Simulation summary

compound & space group & method & result & experiment \\
\hline
strontium tetraborate & Pmn2$_1$, no. 31 & DFT-HSE06 & computed electronic band gap 9.18 eV & optical gap = 10.33 eV (orthorhombic Pmn21, optical absorption edge) \\
α-lithium nitride & - & LAK & formation energy -0.40 eV atom⁻¹ & formation enthalpy = -39.42 kcal/mol, or -0.4274 eV/atom (298.15 K, weighted mean of two determinations, solution calorimetry) \\
blue bronze K$_3$Mo$_{10}$O$_{30}$ & - & vdW-DF-cx & compressional wave velocity v$_p$ 4.72 km/s; shear wave velocity 2.85 km/s; Debye temperature θ$_D$ 348 K & K0.30MoO3 (alloy, C2/m): Debye temperature = 320 K (calorimetric, low-temperature specific heat) \\
Ti2GeC MAX phase & P63/mmc & r²SCAN+D4 & bulk elastic modulus 170 GPa & bulk modulus = 211 GPa (MAX phase) \\